At the PBEsol level, corundum-type Ga2O3 shows a bulk modulus B of 219 GPa. When Ga2O3 (R-3c) is measured, the bulk modulus is 220 GPa (powder, synchrotron X-ray diffraction in a diamond-anvil cell).
At the PBEsol level, fcc Ti shows a bulk modulus B of 115 GPa. In experiments on Ti (P63/mmc), the bulk modulus is 110 GPa (polycrystal, 99.0% Ti, annealed bar).
According to PBEsol, BaAlSiH (space group Cm) has a bulk modulus B of 53 GPa.
At the SevenNet-l3i5 (machine-learned potential) level, MoTiN2 (space group No. 187) shows a bulk modulus B of 297 GPa.
According to PET-MAD-S 1.6 (machine-learned potential), InScLuN3 (space group No. 107) has a bulk modulus B of 179 GPa.
At the r2SCAN level, L10 HgPd shows a bulk modulus B of 130 GPa.
At the PBEsol level, rock-salt LiF shows a bulk modulus B of 74 GPa. In the lab, it shows a bulk modulus of 67.1 GPa (rocksalt, 293 K).
According to PBEsol, AlBP2 (space group No. 115) (-2% uniaxial strain along [100]) has a bulk modulus B of 121 GPa.